DFT results

Compound  Symmetry  System  Method  Cell volume per atom [Å3/atom]  measured
GeSi<sub>3</sub>O<sub>8</sub>  Pmmm  -1% uniaxial strain along [001]  rigid-ion Morse (force field)  8.6  -
Ge<sub>2</sub>SbGaTe<sub>5</sub>  P3m1  -  rev-vdW-DF2  28.3  -
TaVS<sub>5</sub> (tantalum vanadium sulfide)  C2/m  -  PET-MAD-S 1.6 (machine-learned potential)  27.6  -
Be<sub>2</sub>Zn<sub>3</sub>S<sub>4</sub>Se  R3m  -  PET-MAD-S 1.6 (machine-learned potential)  18.1  -
Pb<sub>2</sub>TiSnO<sub>6</sub> (lead titanium tin oxide)  P4mm  -  rVV10  14.5  -
WMo2  P-3m1  -0.5% biaxial strain in the (0001) plane  SCAN  15.5  -
Pt2GaBi  Pmmn  -2% biaxial strain in the (001) plane  DFT (PBEsol)  19.3  -
Ti-Ni-Al compound TiNi<sub>15</sub>Al<sub>4</sub>  P4/mmm  -  LAK  11.5  -
CoCu  P-6m2  -  EAM (force field)  11.5  -
ε-TiH<sub>2</sub>  -  +1% biaxial strain in the (110) plane  revPBE  7.3  unstrained TiH2 (I4/mmm): volume 7.25 Å³/atom (diffraction)
Hg-Ga compound HgGa<sub>3</sub>  P6<sub>3</sub>/mmc  -  DFT (PBEsol)  19.5  -
Mg<sub>3</sub>MnTe<sub>4</sub> (magnesium manganese telluride)  P-4m2  +2.25% biaxial strain in the (001) plane  DFT (PBE)  34.0  -
orthorhombic RuB<sub>2</sub>  -  -  MACE-MPA-0 (machine-learned potential)  8.9  volume 8.97 Å³/atom (diffraction)
CdHg<sub>2</sub>Te<sub>3</sub> (cadmium mercury telluride)  Cm  -  PBEsol+D3  33.7  -
VTiCN  R3m  -  DFT (LDA)  8.9  -
GeSiO<sub>4</sub>  P321  -  rigid-ion Morse (force field)  18.2  -
MoZrS<sub>4</sub> (molybdenum zirconium sulfide)  Cmmm  -  PET-OMAD-S (machine-learned potential)  20.2  -
Mo3ReS8  P-6m2  -  PBE+D3(BJ)  17.2  -
beta-CuCl  -  -1% uniaxial strain along [11-20]  DFT (PBE)  19.9  unstrained CuCl (P63mc): volume 21.25 Å³/atom (diffraction)
LiGaSTe  P3m1  -  DFT (PBE)  21.0  -
InGaNSb  R3m  -  DFT (PBE)  22.4  -
Au  I4/mmm  -  EAM (force field)  16.9  Au (Fm-3m): volume 16.96 Å³/atom (diffraction)
GeSb<sub>2</sub>S<sub>4</sub>  R3m  -  DFT (LDA)  21.6  -
rhombohedral CsGeI<sub>3</sub>  -  +0.5% biaxial strain in the (11-20) plane  MACE-MPA-0 (machine-learned potential)  46.4  unstrained CsGeI3 (R3m): volume 42.79 Å³/atom (293 K, diffraction)